Crystal & Space group & System & Method & Remark & Result & experiment \\
\hline
NdPO4 & P6222 & - & PBE0 & - & net spin moment 0.50 μB/atom & - \\
HfZrGe2O8 & I-4 & +3% (001) biaxial strain & LAK & - & calculated band-gap energy 4.28 eV & - \\
WMo & P21/m & - & DFT (LDA) & - & calculated band-gap energy 0.00 eV & - \\
HfZrCN & P2/m & P2/m configuration, 25% heteroatomic pairs & SevenNet-l3i5 (machine-learned potential) & - & volume per atom 12.4 Å^3/atom & - \\
TaMoSe4 & P-6m2 & +1% uniaxial deformation along [11-20] & PBE+D3(BJ) & - & electronic density of states near the Fermi level (within about 0.2 eV) 0.437 states/eV per atom & - \\
Al3As2Sb & Cm & +3% (001) biaxial strain & DFT-PBEsol & - & volume per atom 25.8 Å^3/atom & - \\
Ba2TiSnO6 & Fm-3m & - & MACE-MPA-0+D3(BJ) (machine-learned potential) & - & ΔHf -2.89 eV/atom & - \\
hexagonal PtSn & - & +1% uniaxial deformation along [11-20] & DFT-PBEsol & - & volume per atom 20.2 Å^3/atom & unstrained PtSn (P63/mmc): volume 19.91 Å³/atom (diffraction) \\
Mg6LaCu & Amm2 & at 1.5 GPa & SevenNet-0 (machine-learned potential) & - & volume per atom 22.9 Å^3/atom & - \\
CdZnTe2 & P3m1 & -1% uniaxial deformation along [11-20] & DFT-PBE & - & CBM effective mass 0.06 mₑ & - \\
Ga3AlSb4 & Pmm2 & -0.75% uniaxial deformation along [010] & DFT-PBEsol & doubtful: the gap is so narrow that the bands may be inverted & CBM effective mass 0.02 mₑ & - \\
BaFeF5 & P212121 & - & PBE+U & - & volume per atom 15.5 Å^3/atom & BaFeF5 (P21/c): volume 15.30 Å³/atom (diffraction) \\
Li2ZrN2 & P-3m1 & -1.5% uniaxial deformation along [11-20] & GW (G0W0 from PBE) & - & calculated min. direct gap 3.167 eV & - \\
Ni & I4/mmm & - & DFT (LDA) & - & density 9.624 g cm⁻³; average nearest-neighbor distance 2.370 Å; unit-cell parameter a 2.855 Å; lattice parameter c 2.485 Å; average nearest-neighbor distance at the 10-coordinate Ni site 2.393 Å & Ni (Fm-3m): density 8906 kg/m³, or 8.906 g/cm³ (293 K, 99.9% pure) \\
In4GaAlAs6 & Cm & at 2 GPa & DFT-r2SCAN & - & longest In bond length in the first coordination shell 2.609 Å; dilatation ΔV/V -2.930 % & - \\
La2FeScO6 & P4/mmm & at 5 gigapascals & DFT-HSE06 & - & calculated band-gap energy 0.00 eV & - \\